First-principles data

compound & symmetry & system & experiment & method & remark & highest zone-center phonon [cm-1] \\
\hline
Fe₂CoPd & P2/m, no. 10 & - & - & PET-OMat-S (machine-learned potential) & without LO-TO splitting & 283 \\
TiN & Fm-3m, no. 225 & lattice fixed to that of ZrN & - & MACE-MPA-0 (machine-learned potential) & without LO-TO splitting & 178 \\
BiSmCuO₄ & I4mm, no. 107 & - & - & MACE-MPA-0 (machine-learned potential) & without LO-TO splitting & 460 \\
HgZnSSe & R3m & at 2 GPa & - & Stillinger-Weber (force field) & without LO-TO splitting & 437 \\
ordered Si₀.₁₂₅Ge₀.₈₇₅ & Pmm2, no. 25 & +1.5% [100]/[010] shear strain & - & LDA & without LO-TO splitting & 397 \\
RhAgCuIn & Pmmm, no. 47 & - & - & SevenNet-0 (machine-learned potential) & without LO-TO splitting & 187 \\
ordered Mg₀.₅Cd₀.₅CoO₂ & P3m1, no. 156 & - & - & PET-OMat-S (machine-learned potential) & not the ground state; without LO-TO splitting & 573 \\
rock-salt ZrN & - & -2.4% uniaxial deformation along [001], cell otherwise fixed & - & SevenNet-l3i5 (machine-learned potential) & without LO-TO splitting & 514 \\
ordered Sc₀.₅In₀.₅N & P4/mmm, no. 123 & +3.6% uniaxial strain parallel to [110] & - & PBEsol & without LO-TO splitting & 522 \\
Ag₃Au₅ & I4/mmm, no. 139 & - & - & EAM (force field) & without LO-TO splitting & 171 \\
SrAg₄PbO₄ & C2, no. 5 & - & - & MACE-MPA-0 (machine-learned potential) & without LO-TO splitting & 450 \\
Cs₂TeI₆ & Fm-3m, no. 225 & - & - & PBEsol & without LO-TO splitting & 162 \\
ordered Ge₀.₂₅Si₀.₇₅O₂ & Pmmm, no. 47 & +2.25% [001]/[100] shear strain & - & rigid-ion Morse (force field) & without LO-TO splitting & 1024 \\
wurtzite AlN & - & - & AlN (F-43m): highest zone-centre phonon 646 cm⁻¹ (film, infrared spectroscopic ellipsometry) & MEAM (force field) & without LO-TO splitting & 803 \\
zinc-blende GaBi & - & external pressure of 2 GPa & - & PBE & without LO-TO splitting & 182 \\
Pt₂VPdGe₂Si₂ & Pm, no. 6 & - & - & MACE-MPA-0 (machine-learned potential) & without LO-TO splitting & 320 \\
ordered In₀.₅Ga₀.₅S₀.₅Se₀.₅ & R3m, no. 160 & biaxially strained by +0.8% in the (0001) plane & - & PBE+D3(BJ) & without LO-TO splitting & 288 \\
rock-salt VN & Fm-3m & - & - & SevenNet-0 (machine-learned potential) & without LO-TO splitting & 272 \\
In₂AlP₂As & Cm, no. 8 & +2% uniaxial deformation along [010], cell otherwise fixed & - & PBEsol & without LO-TO splitting & 405 \\
NiCdGa₄Bi₄ & C222, no. 21 & - & - & PET-OMat-S (machine-learned potential) & without LO-TO splitting & 178 \\
GeSnO4 & Cmmm & on the lattice of GeTiO4 & - & PBE & without LO-TO splitting & 845 \\
BaSrHf2O6 & Fm-3m & - & - & optB88-vdW & without LO-TO splitting & 832 \\
Co₅Pd & R32, no. 155 & - & - & EAM (force field) & without LO-TO splitting & 298 \\
LiCdC12 & P6/mmm & - & - & PBE & without LO-TO splitting & 1388 \\